Calculated properties

## ordered Na0.4Li0.6N3 in C2/m
r2SCAN results
volume: 12.1 Å³ per atom

## MnCoIrGe in P4/nmm
r2SCAN results
volume: 12.8 Å³ per atom

## Pb2CrTaO6 in Fm-3m
r2SCAN results
volume: 12.5 Å³ per atom

## CsUS3 in Pm-3m
r²SCAN+rVV10 results
volume: 28.4 Å³ per atom

## Mg2Nb2C in P-3m1
r2SCAN results
volume: 17.2 Å³ per atom

## gamma-zirconium monohydride
PBE results
volume: 13.1 Å³ per atom
expt.: volume = 13.01 Å³/atom (diffraction)

## Cs2GeIF5 in P2
r²SCANh results
volume: 28.2 Å³ per atom

## Mn4CoGe4 in Pmm2
r2SCAN results
volume: 15.4 Å³ per atom

## cobalt(IV) oxide in I4/m
r²SCAN+rVV10 results
volume: 10.2 Å³ per atom
expt.: CoO2 (Cm): volume = 10.12 Å³/atom (diffraction)

## KGeCl5 in P4/m
r²SCAN+rVV10 results
volume: 28.2 Å³ per atom

## Os7ZnB2 in P-3m1
PBE results
volume: 12.8 Å³ per atom

## SbICl2 in P21/m
rev-vdW-DF2 results
volume: 31.8 Å³ per atom

## RbLuO2 in R-3m
r2SCAN results
volume: 16.2 Å³ per atom
expt.: volume = 15.98 Å³/atom (diffraction)

## NaLaZnWO6 in C2/m
r2SCAN results
volume: 12.1 Å³ per atom

## K3MnO3 in P-1
r2SCAN results
volume: 18.0 Å³ per atom
expt.: K3MnO3 (P21/c): volume = 18.13 Å³/atom (diffraction)

## K4LiMg3H12 in Im-3m
r2SCAN results
volume: 12.9 Å³ per atom

## Fe2TiSb in Fm-3m
r2SCAN results
volume: 13.9 Å³ per atom

## Cs4P2O7 in Amm2
r2SCAN results
volume: 22.2 Å³ per atom

## vanadium dioxide fluoride in Pm
r²SCAN+U+rVV10 results
volume: 11.4 Å³ per atom

## Li2SiS3 in Cmc21
r²SCAN+rVV10 results
volume: 19.3 Å³ per atom

## thallium(III) oxychloride in Pmmn
r²SCAN+rVV10 results
volume: 20.9 Å³ per atom

## O3-type sodium chromium oxide
HSE06 results
volume: 10.1 Å³ per atom

## Lu3InO6 in R-3
LDA results
volume: 13.2 Å³ per atom

## CsNiCl3-type cesium cadmium tribromide
PBE results
volume: 37.4 Å³ per atom
expt.: CsCdBr3 (P63mc): volume = 34.87 Å³/atom (293 K, diffraction)

## K4Au2O in P-62m
r2SCAN results
volume: 30.7 Å³ per atom

## Cs2HgFe(CN)6 in Fm-3m, no spin
r²SCAN+rVV10 results
volume: 19.5 Å³ per atom

## sodium beryllium borate fluoride in R32
HSE06 results
volume: 10.8 Å³ per atom
expt.: NaBe2(BO3)F2 (C2): volume = 10.66 Å³/atom (diffraction)

## Cs2NaFeF6 in P-3m1
r²SCAN+U results
volume: 19.2 Å³ per atom
expt.: Cs2NaFeF6 (R-3m): volume = 17.39 Å³/atom (diffraction)

## Na8O(PO4)2 in R-3
r2SCAN results
volume: 14.1 Å³ per atom

## CaHgSn in R3m
r²SCAN+rVV10 results
volume: 26.5 Å³ per atom

## TlBa2PaO6 in R-3
r2SCAN results
volume: 16.6 Å³ per atom

## beta-disilver telluride
r²SCAN+rVV10 results
volume: 23.6 Å³ per atom
expt.: volume = 22.61 Å³/atom (diffraction)